How well do first-principles methods describe Zn3(BO3)(PO4) (Cm)?

Volume
- calculated, DFT (PBEsol): 10.97 Å³/atom
- calculated, SevenNet-l3i5 (machine-learned potential): 11.52 Å³/atom
- calculated, r2SCAN meta-GGA: 10.96 Å³/atom
- experiment: 10.90 Å³/atom (diffraction)

Density
- calculated, DFT (PBEsol): 4.42 g/cm³
- calculated, r2SCAN meta-GGA: 4.42 g/cm³
- experiment: 4.442 g/cm³ (monoclinic, calculated from X-ray cell)